Calculated properties

SCAN+rVV10 gives cubic BaZrO3 (Pm-3m) a V/N of 14.7 Å³ per atom. Experimentally, BaZrO3 (Pm-3m) has a volume of 14.73 Å³/atom (diffraction). r2SCAN+rVV10 gives CoFeIr2 (P4/mmm) (remark: doubtful) a V/N of 13.0 Å³ per atom. DFT (r2SCAN) predicts that AgLaO2 (P2/c) has a V/N of 18.2 Å³ per atom. optB86b-vdW gives Ge2IrNi (Pmc21) (1:1 superlattice) a V/N of 14.8 Å³ per atom. DFT-PBEsol gives TaNbCo8Cu2 (P-4m2) (1 + 1 superlattice) a V/N of 11.5 Å³ per atom. PET-MAD-S 1.6+D3(BJ) (machine-learned potential) gives KRbCu2C4 (P4/mmm) (1 + 1 superlattice) a V/N of 23.3 Å³ per atom. PET-OMat-S (machine-learned potential) predicts that S4SnTi (P-4m2) (2:2 superlattice) has a V/N of 22.3 Å³ per atom. SCAN+rVV10 predicts that GaIr4PbSn2 (P-6m2) (2:2 superlattice) has a V/N of 18.6 Å³ per atom. PET-OMat-S (machine-learned potential) predicts that FeCo2Ni2Pt (Amm2) (1 + 1 superlattice) has a V/N of 11.8 Å³ per atom. DFT (r2SCAN) predicts that ordered YSn0.5Ge0.5 (Amm2) (3:3 superlattice) has a V/N of 25.1 Å³ per atom. PBEsol+D3(BJ)-ATM gives Sr2Cu2AlGaN2 (P21/m) (2 + 2 superlattice) a V/N of 16.3 Å³ per atom. PET-OMat-S (machine-learned potential) gives AuCuHf2Sc4 (Pmmm) (2:2 superlattice) a V/N of 20.8 Å³ per atom. DFT (r2SCAN) predicts that NaNbO3 (P4mm) has a V/N of 12.4 Å³ per atom. When NaNbO3 (Pbcm) is measured, the volume is 11.89 Å³/atom (diffraction). rev-vdW-DF2 predicts that NbTe4V (P-3m1) (2:2 superlattice) has a V/N of 25.6 Å³ per atom. PET-OMAD-S (machine-learned potential) gives CuRhZr4 (Cmmm) a V/N of 18.7 Å³ per atom. DFT (LDA) predicts that ScAlTe2 (P-3m1) (4 + 4 superlattice) has a V/N of 24.3 Å³ per atom.